Computed values

cubic CmO (Fm3̄m, no. 225); LDA+U+SOC (remark: not the ground state); net magnetization 3.23 Bohr magnetons per atom
tetragonal Sc₅CSe₄ (I4/m, no. 87), S substituting for Se, 1 in 12; GAM (remark: doubtful: it includes the strain energy of another functional's geometry); ΔE_sub -0.61 eV
monoclinic RhTeCl (C2/m, no. 12); r2SCAN+rVV10; calculated Eg 0.89 eV; vs experiment: band gap 0.7 eV (295 K, transmission EELS excitation onset)
Sn2InSbSe5 (P21), Al substituting for Sn (2-fold site), 1 in 8; r²SCAN (remark: doubtful: it includes the strain energy of another functional's geometry); ΔE_sub -0.05 eV
hexagonal LaNiGe (P6₃/mmc, no. 194); LDA; calculated Eg 0.00 eV
rhombohedral Ag₃Zn₂Al₆ (R3̄m, no. 166), Sn substituting for Zn, 1 in 8; r2SCAN+D3(BJ)-ATM; mean density of states in a window of roughly ±0.4 eV centred on EF 0.311 states/eV per atom
tetragonal Mg₅Ag₄Cu (P4/mmm, no. 123), Ni substituting for Ag (8-fold site), 1 in 16; SevenNet-0 (machine-learned potential); ΔE_sub 0.15 eV
rhombohedral MgY₂HfO₆ (R3, no. 146), neutral Y-on-Hf antisite, 40-atom cell, from the pure elements; GGA-PBEsol; defect formation enthalpy ΔHf 3.36 eV